DFT results

| compound | symmetry | case | method | remark | result | experiment |
|---|---|---|---|---|---|---|
| TiV2SiC4 | P3m1 | - | PBEsol | - | elastic constant C33 333.9 GPa; elastic constant C44 41.08 GPa; Poisson's ratio (Hill average) 0.353; longitudinal speed of sound in a polycrystal 8.430 km/s; transverse speed of sound in a polycrystal 4.020 km/s; elastic Debye temperature 599.1 K | - |
| WRe2S2Se4 | Cm | - | r2SCAN+D3(BJ) | - | lowest optical phonon at the zone centre (negative if imaginary) 80.31 cm⁻¹ | - |
| B2 YCd | Pm-3m | - | PBEsol | - | volume 25.1 Å³ per atom | volume 25.72 Å³/atom (diffraction) |
| AgZn3 | I4/mmm | - | HSE03+SOC | - | volume 15.4 Å³ per atom | - |
| NiGa2Se4 | P-42m | - | PBEsol | - | bulk modulus 44 GPa | - |
| Al3B2As4Sb | R3m | - | PBEsol+D3(BJ)-ATM | - | volume 19.5 Å³ per atom | - |
| InGaZnO4 | R3m | - | HSE06 | - | computed band gap 2.96 eV | InGaZnO4 (R-3m): band gap 3.5 eV (single crystal) |
| HfTe | I41md | - | rev-vdW-DF2 | - | volume 23.3 Å³ per atom | - |
| Cd8S2Te3Se3 | P1 | - | Stillinger-Weber (force field) | - | transverse speed of sound in a polycrystal 2.215 km/s; elastic Debye temperature 238.5 K | - |
| TiZr2Si2 | P4/mbm | lattice fixed to that of TiTa2Si2 | BLYP | - | density of states within about 0.2 eV of the Fermi level 0.917 states/eV per atom | - |
| CaZnOS | P63mc | uniaxial [11-20] strain of +1.5% | r2SCAN | - | lowest optical phonon at the zone centre (negative if imaginary) 68.13 cm⁻¹; mean electronic relative permittivity 4.442; long-wavelength refractive index (mean over directions) 2.108 | - |
| TiGeO4 | Cmmm | uniaxial [001] strain of +0.75% | r2SCAN | without LO-TO splitting | highest zone-center phonon 824 cm⁻¹ | - |
| Ba2PdAuP2 | P-6m2 | - | PBEsol | - | shear modulus (Hill average) 34.91 GPa; Young's modulus (Hill average) 90.15 GPa; elastic constant C11 136.9 GPa; elastic constant C12 68.11 GPa; elastic constant C13 37.32 GPa; elastic constant C33 103.9 GPa | - |
| TiZnIn2 | P4/mmm | - | HISS | - | density of states within about 0.2 eV of the Fermi level 0.253 states/eV per atom; mean Fermi velocity 7.683 10⁵ m/s | - |
| ScInAl2N4 | R-3m | under biaxial strain of -2.4% in the (0001) plane | B3LYP | - | computed band gap 2.96 eV | - |
| huanzalaite (MgWO4) | - | under biaxial strain of +1.6% in the (001) plane | HSE06 | - | computed band gap 4.83 eV | MgWO4 (P2/c): optical gap 4.17 eV (at an unstated temperature, by ultraviolet–visible spectroscopy, on a sample made by solid-state reaction) |
| CsRb3Se2 | P-4m2 | - | PBEsol | without LO-TO splitting | highest zone-center phonon 107 cm⁻¹ | - |
| In2LuAlSe2S4 | P1 | - | PBEsol | - | bulk modulus 77 GPa | - |
| CsLiSe | P42/mmc | - | HSE06 | - | computed band gap 1.75 eV | - |
| ZrSiO4 | I41/amd | under biaxial strain of +3% in the (110) plane | PBEsol | - | volume 11.2 Å³ per atom | unstrained ZrSiO4 (I41/amd): volume 10.97 Å³/atom (diffraction) |
| In3Ga2Al2P7 | I-4m2 | - | PET-MAD-S 1.6+D3(BJ) (machine-learned potential) | - | formation energy -0.49 eV per atom | - |
| Pb3ZnSTe3 | R3m | - | TPSS | - | computed band gap 0.95 eV | - |
| β′-MoO3 | P21/c | - | PET-OMAD-S (machine-learned potential) | without LO-TO splitting | highest zone-center phonon 1004 cm⁻¹ | MoO3 (Pnma): highest zone-centre phonon 1004 cm⁻¹ (298 K, b_u Mo-O stretch, infrared) |
| Mg2GeSiN4 | I-4 | - | MACE-MPA-0+D3(BJ) (machine-learned potential) | - | formation energy -1.04 eV per atom | - |
| TiNbAlC | P63mc | - | PBEsol+SOC | - | density of states within about 0.2 eV of the Fermi level 0.344 states/eV per atom | - |
| Cu2HgPbS4 | I-42m | - | r2SCAN | doubtful; metallic, and in good metals electrons carry most of the heat; the lattice part leaves out scattering by electrons, so may be too high | mean lattice thermal conductivity at 300 K 1.648 W/(m K); lattice thermal conductivity across the c axis at 300 K 1.951 W/(m K); lattice thermal conductivity along the c axis at 300 K 1.042 W/(m K); mean lattice thermal conductivity at 300 K with a single isotope of each element 1.654 W/(m K) | - |
| spinel CdAl2O4 | Fd-3m | +3% shear strain between [110] and [001] | PBEsol | - | energy relative to the unstrained cell 2.963 meV/atom; shear stress 3.014 GPa | - |
| stannite BeCu2SnSe4 | - | - | PBEsol | - | formation energy -0.38 eV per atom | - |
| antiperovskite Mn3HgN | - | - | HSE06 | not the ground state; without LO-TO splitting | highest zone-center phonon 497 cm⁻¹ | - |
| CdPbSeTe | P3m1 | 4.5 GPa | HSEsol | - | computed smallest direct gap 0.467 eV | - |
| BaCrNiAs2 | I-4m2 | at 8 GPa | r2SCAN | doubtful | density of states within about 0.2 eV of the Fermi level 0.285 states/eV per atom; spin polarisation near the Fermi level 90.83 %; largest spin moment on one atom 2.646 μB | - |
| TaSiTe | P4/nmm | - | HSEsol | - | computed band gap 0.00 eV | - |